Within PBEsol, ordered Al0.5Sc0.5N in P3m1 is found to have a directional harmonic mean hole mass ⟨1/m_h*⟩⁻¹ of 0.461 m_0.

Cs3RbPt2Cl12 in P-4m2 was studied in r2SCAN (remark: doubtful), where its directional harmonic mean hole mass ⟨1/m_h*⟩⁻¹ equals 3.367 m_0.

Within AM05, LiYPCl in R3m ((0001) plane strained biaxially by +2.25%, remaining dimensions unchanged) is found to have a directional harmonic mean hole mass ⟨1/m_h*⟩⁻¹ of 1.950 m_0.

SnGeSi2O8 in C2 (+1.6% [100] uniaxial strain, lateral dimensions fixed) was studied in r²SCAN+rVV10, where its directional harmonic mean hole mass ⟨1/m_h*⟩⁻¹ equals 3.006 m_0, its energy relative to the unstrained structure equals 0.032 meV per atom and its σ (uniaxial, tension positive) equals 0.522 GPa.

Within PBE, ZnSn4S5 in I4/mmm (remark: doubtful: the gap is so narrow that the bands may be inverted) is found to have a directional harmonic mean hole mass ⟨1/m_h*⟩⁻¹ of 0.236 m_0.

HfZrTi2O8 in P2 was studied in TPSS, where its directional harmonic mean hole mass ⟨1/m_h*⟩⁻¹ equals 1.683 m_0.

Within r2SCAN, InGaAlP3 in Cm is found to have a directional harmonic mean hole mass ⟨1/m_h*⟩⁻¹ of 0.289 m_0.

MgMnTe2 in Cm was studied in AM05 (remark: doubtful), where its directional harmonic mean hole mass ⟨1/m_h*⟩⁻¹ equals 0.614 m_0.

Within PBEsol+D3(BJ), 3R-tungsten(IV) sulfide (under biaxial strain of -0.75% in the (0001) plane) is found to have a directional harmonic mean hole mass ⟨1/m_h*⟩⁻¹ of 0.567 m_0, an energy relative to the unstrained structure of 1.914 meV per atom and an average in-plane stress (σ_xx + σ_yy)/2 (tensile > 0) of -2.519 GPa. In experiments on WS2 (single layer, P63/mmc), the hole mass is 0.4 m_e (monolayer, film, 110 K, ARPES).

HfZrGe2O8 in Amm2 (at the lattice parameters of HfZrTi2O8) was studied in PBEsol, where its directional harmonic mean hole mass ⟨1/m_h*⟩⁻¹ equals 2.043 m_0.

NiBi2SiO6 in R3 was studied in PBEsol+U (remark: doubtful: this method may have relaxed the cell to another structure than the given one), where its directional harmonic mean hole mass ⟨1/m_h*⟩⁻¹ equals 0.684 m_0.

Within GFN1-xTB (tight binding), NbW2ReSe8 in Pmm2 (remark: doubtful: it relaxed to a cell whose proportions differ from the given one's by over 8%) is found to have a directional harmonic mean hole mass ⟨1/m_h*⟩⁻¹ of 0.589 m_0, a Voigt–Reuss–Hill shear modulus of 31.83 GPa and a Hill Young's modulus E_H of 79.32 GPa.

A freestanding sheet of stannous selenide (isotropic in-plane strain of -2%) was studied in PBEsol, where its directional harmonic mean hole mass ⟨1/m_h*⟩⁻¹ equals 0.096 m_0.

Within PBEsol, zinc-blende cadmium monosulfide (under biaxial strain of +1.5% in the (110) plane) is found to have a directional harmonic mean hole mass ⟨1/m_h*⟩⁻¹ of 0.266 m_0, an energy relative to the unstrained structure of 2.779 meV per atom and an average in-plane stress (σ_xx + σ_yy)/2 (tensile > 0) of 1.366 GPa. In experiments on unstrained CdS (wurtzite, P63mc), the hole mass is 0.8 m_e.

Within rev-vdW-DF2, AlB3N3Sb in Imm2 is found to have a directional harmonic mean hole mass ⟨1/m_h*⟩⁻¹ of 0.516 m_0.

AgFeMn2O6 in R3 was studied in PBEsol (remark: doubtful: the gap is so narrow that the bands may be inverted), where its directional harmonic mean hole mass ⟨1/m_h*⟩⁻¹ equals 2.718 m_0.

In3BP4 in P-43m (P = 1 GPa) was studied in PBEsol (remark: doubtful), where its directional harmonic mean hole mass ⟨1/m_h*⟩⁻¹ equals 0.468 m_0.

rock-salt caesium bromide was studied in LDA (remark: doubtful), where its directional harmonic mean hole mass ⟨1/m_h*⟩⁻¹ equals 1.342 m_0.

cadmium oxyorthosilicate in P4/nmm (under biaxial strain of -0.5% in the (001) plane) was studied in PBEsol (remark: doubtful), where its directional harmonic mean hole mass ⟨1/m_h*⟩⁻¹ equals 1.122 m_0.

Within PBE+D3, ordered Ge1.5Si1.5N4 in P-6 (under biaxial strain of -3% in the (0001) plane) is found to have a directional harmonic mean hole mass ⟨1/m_h*⟩⁻¹ of 1.232 m_0.

Within PBE+D3(BJ), CdZnSSe in P3m1 is found to have a directional harmonic mean hole mass ⟨1/m_h*⟩⁻¹ of 0.343 m_0.

Within MS2, MgCdZn2O4 in Amm2 (under biaxial strain of -1.2% in the (001) plane) is found to have a directional harmonic mean hole mass ⟨1/m_h*⟩⁻¹ of 0.509 m_0.

Within AM05, Sn2GeSiO8 in Cmm2 (under biaxial strain of +1% in the (001) plane) is found to have a directional harmonic mean hole mass ⟨1/m_h*⟩⁻¹ of 1.599 m_0, an energy relative to the unstrained structure of 1.957 meV per atom and an average in-plane stress (σ_xx + σ_yy)/2 (tensile > 0) of 2.873 GPa.

Within r²SCAN+rVV10, tin(II) oxide in Cmc21 is found to have a directional harmonic mean hole mass ⟨1/m_h*⟩⁻¹ of 0.826 m_0.

ordered Ge0.5Si0.5O2 in P21 was studied in r2SCAN (remark: doubtful), where its directional harmonic mean hole mass ⟨1/m_h*⟩⁻¹ equals 2.801 m_0.

Zn2SnGeO6 in C2/m (uniaxially strained by +2% along [001]) was studied in PBEsol (remark: doubtful), where its directional harmonic mean hole mass ⟨1/m_h*⟩⁻¹ equals 3.865 m_0.

Within PBEsol, a freestanding sheet of indium(II) sulfide is found to have a directional harmonic mean hole mass ⟨1/m_h*⟩⁻¹ of 0.554 m_0.

Si2N2O in Cmc21 (-1% uniaxial strain along [100]) was studied in PBE, where its directional harmonic mean hole mass ⟨1/m_h*⟩⁻¹ equals 2.551 m_0, its energy relative to the unstrained structure equals 1.112 meV per atom and its σ (uniaxial, tension positive) equals -2.739 GPa.

Within PBE, Li4ScNbN4 in P2/m is found to have a directional harmonic mean hole mass ⟨1/m_h*⟩⁻¹ of 0.482 m_0.

Within r2SCAN, a sheet of InGe2SbS5 (+3.6% biaxial strain in its plane) (remark: doubtful) is found to have a directional harmonic mean hole mass ⟨1/m_h*⟩⁻¹ of 0.538 m_0.

Within PBE+D3, Cs2BaSnBr5Cl in Amm2 is found to have a directional harmonic mean hole mass ⟨1/m_h*⟩⁻¹ of 0.306 m_0.

ordered Hf0.5Zr0.5Cl4 in P2 (under biaxial strain of -0.75% in the (001) plane) was studied in LDA (remark: doubtful), where its directional harmonic mean hole mass ⟨1/m_h*⟩⁻¹ equals 1.821 m_0.